crystal  symmetry  system  method  remark  result  measured
AlSbSeTe2  R3m  -  rev-vdW-DF2  -  ρ 5.751 g cm⁻³; average nearest-neighbor distance 2.834 Å; cell parameter a 4.048 Å; c 29.48 Å; avg. NN distance at the Al site (6 neighbors) 2.764 Å  -
intermetallic AlCu  P-6m2  -  r²SCAN  -  N(E) within ~0.2 eV of E_F 0.217 states/eV per atom  -
Mo2S3Se  Pmc21  -  PBE+D3(BJ)  -  average volume per atom 17.9 Å3/atom  -
BAlAsSb  Pmm2  -  r²SCAN+rVV10  -  average volume per atom 20.7 Å3/atom  -
barium strontium ruthenium oxide BaSrRu2O6  Amm2  under biaxial strain of +0.5% in the (010) plane  GGA-PBEsol  -  d_max from Ru to its first coordination shell 2.040 Å; relative change in the (010) interplanar spacing -0.218 %  -
intermetallic Li2RhGa  F-43m  under biaxial strain of +1.5% in the (001) plane  PET-OMat-S (machine-learned potential)  -  average volume per atom 13.6 Å3/atom  unstrained Li2RhGa (F-43m): volume 13.72 Å³/atom (diffraction)
silver lithium zinc sulfide AgLiZnS2  I-4m2  -  HSE06@PBE  -  calculated E_gap 1.66 eV  -
HfZr2TiO8  Pmm2  at 12 GPa  GGA-PBEsol  -  d_max from O to its first coordination shell 2.584 Å; change in cell volume -4.145 %  -
indium gallium oxide In3GaO6  R3  under biaxial strain of +2% in the (0001) plane  GGA-PBE  doubtful  strain energy per atom 9.362 meV/atom  -
intermetallic Zn2PbSn  Pm  -  MACE-MPA-0 (machine-learned potential)  doubtful  B_0 43 GPa  -
tantalum niobium carbide TaNbC2  P4/mmm  -  WC  -  N(E) within ~0.2 eV of E_F 0.340 states/eV per atom; mean magnitude of the group velocity on the Fermi surface 8.559 10⁵ m/s  -
intermetallic Mn2ZnAl  P4/mmm  -  GGA-PBEsol  -  average volume per atom 12.7 Å3/atom  -
NiAs-type AuSn  -  under biaxial strain of -1.5% in the (11-20) plane  PET-MAD-S 1.6 (machine-learned potential)  -  average volume per atom 22.7 Å3/atom  unstrained AuSn (P63/mmc): volume 22.35 Å³/atom (diffraction)
wurtzite GaP  P63mc  -  GGA-PBE  -  directional harmonic mean hole mass ⟨1/m_h*⟩⁻¹ 0.243 mₑ  GaP (cubic, F-43m): hole mass 0.6 m_e
Ti3CrMo2N6  P-6  +1.5% biaxial strain in the (0001) plane, other dimensions held  GGA-PBEsol  -  magnetic moment 0.04 μ_B/atom  -
LuVCd  Fmm2  -  GGA-PBE  -  magnetic moment 0.00 μ_B/atom  -
Cd4SSe2Te  Pm  under biaxial strain of +2% in the (001) plane  DFT-LDA  doubtful: the gap is so narrow that the bands may be crossed or inverted  calculated E_g (direct) 0.067 eV  -
AlBNSb  P3m1  -  rev-vdW-DF2  -  average volume per atom 16.0 Å3/atom  -
ScSbTe3  -  sheet  GGA-PBE  -  average nearest-neighbor distance 2.908 Å; thickness d from the bottommost to the topmost atom 7.222 Å; cell parameter a 4.189 Å; lattice parameter b 7.456 Å; avg. NN distance at the Sc site (6 neighbors) 2.962 Å  -
SnSiO4  Cmmm  -  AM05  -  calculated E_gap 1.60 eV  -
yttrium gallium aluminum nitride Y2GaAlN4  P3m1  3 GPa  PET-OMat-S (machine-learned potential)  -  lowest zone-center optical phonon frequency (negative if imaginary) 52.08 1/cm  -
rhombohedral perovskite LaGaO3  -  under biaxial strain of -1.5% in the (0001) plane  GGA-PBEsol  -  average volume per atom 11.5 Å3/atom  unstrained LaGaO3 (R-3c): volume 11.91 Å³/atom (diffraction)
rock-salt PbTe  Fm-3m  +1.5% uniaxial strain along [001]  revTPSS  -  strain energy per atom 2.669 meV/atom; uniaxial stress σ (positive in tension) 1.625 GPa  -
TaO4  P4/mcc  -  MACE-MPA-0 (machine-learned potential)  -  E_f -1.32 eV/atom  -